SnGeSi2O8 in No. 44
functional: DFT-PBEsol
volume per atom: 9.3 Å³/atom

CoPdGe2 in No. 4
functional: MACE-MPA-0 (machine-learned potential)
volume per atom: 14.2 Å³/atom

La2YAl3O9 in P-3m1
functional: SevenNet-0 (machine-learned potential)
volume per atom: 10.8 Å³/atom

α-Ta2C in P-3m1
functional: DFT-r2SCAN
volume per atom: 13.8 Å³/atom
experiment: volume = 13.77 Å³/atom (293 K, diffraction)

Sn3SiGe2C6 in No. 8
functional: DFT-PBE
volume per atom: 14.0 Å³/atom

BaPd2PSb in No. 99
functional: DFT-PBEsol
volume per atom: 22.5 Å³/atom

In4N3Br3 in No. 8
functional: MACE-MPA-0 (machine-learned potential)
volume per atom: 25.0 Å³/atom

Sr2LaTaAs4 in No. 12
functional: DFT-PBE
volume per atom: 26.7 Å³/atom

ordered Ga0.5Al0.5As in No. 26
functional: PET-OMAD-S (machine-learned potential)
volume per atom: 22.8 Å³/atom

Sc2AlN3 in No. 71
functional: DFT-PBE
volume per atom: 10.5 Å³/atom

VSeTe in No. 164
functional: PBE+D3(BJ)
volume per atom: 21.7 Å³/atom

SnGeSeTe in No. 26
functional: rev-vdW-DF2
volume per atom: 28.1 Å³/atom